First-principles data

Formula & Symmetry & Case & measured & Method & Computed minimum direct band gap [eV] \\
\hline
wurtzite ZnTe & P63mc & - & ZnTe (P63mc): band gap 2.3 eV (nanostructure, micro-photoluminescence of single nanowires at room temperature) & GW (G0W0@PBE) & 1.942 \\
In2GaP3 & Cm & -1.5% biaxial strain in the (001) plane & - & DFT-LDA & 0.784 \\
TaLaBa2O6 & C2/m & +2% biaxial strain in the (001) plane & - & PBEsol0 & 5.831 \\
GaInSc2O6 & Cm & - & - & DFT (PBEsol) & 3.456 \\
PbBaOS & R3m & +2% uniaxial strain along [0001], other dimensions held & - & WC & 1.884 \\
eitelite MgNa2C2O6 & - & at 7.5 GPa & - & DFT (PBE) & 4.742 \\
Li2ZnTiH8 & P-1 & -1.5% uniaxial strain along [001] & - & PBE0 & 3.162 \\
ilmenite-type ZnTiO3 & R-3 & +2.4% biaxial strain in the (11-20) plane & unstrained ZnTiO3 (R-3): band gap 3.1 eV & DFT (PBE) & 3.104 \\